{"compound": "monoclinic MoNbAs4", "space_group": "#10", "method": "HSE06", "average volume per atom [A^3/atom]": 17.2}
{"compound": "rhombohedral MgK2C2O6", "space_group": "#166", "system": "Ag at the Mg position (Ag_Mg), 1 out of 4", "method": "WC", "remark": "doubtful: it includes the strain energy of another functional's geometry", "energy of substitution [eV]": 6.85}
{"compound": "orthorhombic KO (potassium peroxide)", "space_group": "#64", "method": "HSE06", "a-axis length [Å]": 6.729, "unit-cell edge length b [Å]": 6.994, "lattice parameter c [Å]": 6.494, "mass per unit volume [g/cm3]": 2.395, "average distance from each atom to its closest neighbor [Å]": 2.080, "closest atom–atom distance [Å]": 1.483, "experiment": "a = 6.736, b = 7.001, c = 6.479 Å (diffraction, on the paper's own axes), density 2.4 g/cm³"}
{"compound": "hexagonal PdZr6Se2", "space_group": "#189", "method": "r2SCAN", "ΔEf [eV/atom]": -0.82}
{"compound": "PdAu3In3Sn3", "space_group": "P3m1", "system": "neutral Sn-on-Au antisite (next to 1 Au, 1 In and 6 Sn), 30-atom cell", "method": "HSEsol", "remark": "doubtful", "DOS within ~0.4 eV of EF [states/eV per atom]": 0.331}
{"compound": "monoclinic NaSrBO3 (sodium strontium orthoborate)", "space_group": "#14", "system": "neutral vacancy on the Sr sublattice (V_Sr), 48 atoms/cell", "method": "mTASK", "M_tot per cell [Bohr magnetons]": 2, "maximum site-projected spin moment [Bohr magnetons]": 0.201}
{"compound": "tetragonal AlGaAu2Y", "space_group": "#129", "system": "neutral vacancy on the Y sublattice (V_Y), 30-atom supercell, elemental reference states", "method": "PBEsol", "remark": "doubtful", "ΔEf [eV]": 3.76}
{"compound": "rhombohedral Al2Fe5", "space_group": "#166", "method": "PBEsol", "aggregate shear-wave velocity VS [km s⁻¹]": 3.475, "ΘD (elastic) [K]": 511.1}
{"compound": "rhombohedral Au3Ba2", "space_group": "#166", "method": "PET-OMAD-S (machine-learned potential)", "average volume per atom [A^3/atom]": 30.7}
{"compound": "orthorhombic CdO (cadmium oxide)", "space_group": "#59", "method": "r2SCAN", "lattice parameter c [Å]": 4.928}
{"compound": "trigonal Pd2IrMg6", "space_group": "#164", "method": "PBEsol", "C33 [GPa]": 132.8, "C44 [GPa]": 19.87, "VRH Poisson's ratio": 0.340, "polycrystalline longitudinal sound velocity [km s⁻¹]": 4.317, "aggregate shear-wave velocity VS [km s⁻¹]": 2.127, "ΘD (elastic) [K]": 276.7}
{"compound": "tetragonal Pt6CoMn", "space_group": "#123", "method": "r2SCAN", "remark": "not the ground state", "DOS within ~0.4 eV of EF [states/eV per atom]": 0.730, "electron spin polarization in an energy window around EF [%]": -2.83, "maximum site-projected spin moment [Bohr magnetons]": 4.174}